Computed values

DFT-HSE06 run on HgTiN2 [P3m1], (11-20) face, film 3.4 angstroms in thickness finished: calculated band gap = 2.68 eV
DFT-PBEsol run on Cs2PbSnI5Cl [Pmmm] finished: calculated band gap = 0.95 eV
DFT-PBE run on Ta4Nb4SiCN4 [C222] finished: calculated band gap = 0.00 eV
DFT (LDA) run on LiAgCl2 [R3m], (11-20) face, film 6.0 angstroms in thickness finished: calculated band gap = 2.79 eV
DFT-HSE06 run on AlInGa2Sb3As [Pm] (remark: doubtful: the step to a band edge, which was taken from another method's bands, may not hold here) finished: calculated band gap = 0.00 eV
PBE0@PBE run on monoclinic gallium sesquioxide, (100) face, film 12.1 angstroms in thickness finished: calculated band gap = 4.41 eV [experimental value: bulk Ga2O3 (β, C2/m): optical gap 4.7 eV (single crystal, (100) face, UV transmission)]
DFT-PBEsol run on BeMgO2 [P3m1], (11-20) face, film 4.5 angstroms in thickness finished: calculated band gap = 3.27 eV
DFT-PBE run on Na2Ag2SeTe [P4mm] finished: calculated band gap = 0.20 eV
PBE0@PBE run on CsRb3I2Br2 [I4/mmm] finished: calculated band gap = 5.54 eV
HSE06@PBE run on WMoSe4 [Pmmn], 2D slab, 1-layer-thick film finished: calculated band gap = 2.01 eV [experimental value: Mo0.5W0.5Se2 (monolayer, P63/mmc): optical gap 1.63 eV (monolayer, 12 K, photoluminescence)]
PBEsol+D3 run on InAl2P2As [P3m1] finished: calculated band gap = 1.26 eV
HSE06@PBE run on wurtzite cadmium monosulfide, (10-10) face, film 3.6 angstroms in thickness finished: calculated band gap = 2.89 eV [experimental value: bulk CdS (wurtzite, P63mc): band gap 2.42 eV (at Γ)]
PBE0@PBE run on InSb (indium monoantimonide), (110) slab, approx. thickness 11 Å, Bi instead of the outermost Sb finished: calculated band gap = 1.66 eV
PBE0@PBE run on W2MoS3Se3 [Cm], 2D slab, 1-layer-thick film finished: calculated band gap = 2.95 eV
HSE06@PBE run on Si2GeO6 [C222] finished: calculated band gap = 6.57 eV
DFT-HSE06 run on Sn4GeSeTe4 [R3m], (11-20) surface, 8.7 Å film finished: calculated band gap = 1.06 eV
DFT-PBE run on In3P2As [I-4m2], (100) face, film 8.5 angstroms in thickness finished: calculated band gap = 1.02 eV
DFT (LDA) run on Ga2AlPAs2 [Imm2], (010) face, film 17.8 angstroms in thickness finished: calculated band gap = 0.84 eV
HSE03 run on GeSc2SeTe3 [Imm2], (010) face, film 8.8 angstroms in thickness finished: calculated band gap = 1.03 eV
HSE06@PBE run on GaAlN2 [Pmn2_1], (100) face, film 6.3 angstroms in thickness finished: calculated band gap = 3.47 eV
DFT (LDA) run on CoPtSi2 [Pmc21], (010) surface, 11.8 Å film finished: calculated band gap = 0.00 eV
DFT-HSE06 run on BiSbTe3 [C2/m] finished: calculated band gap = 0.34 eV
DFT-r2SCAN run on delta′-Ti2N [I41/amd], (100) surface, 4.1 Å film finished: calculated band gap = 0.00 eV
DFT-PBE run on rock salt barium monotelluride, (110) face, film 9.8 angstroms in thickness finished: calculated band gap = 2.21 eV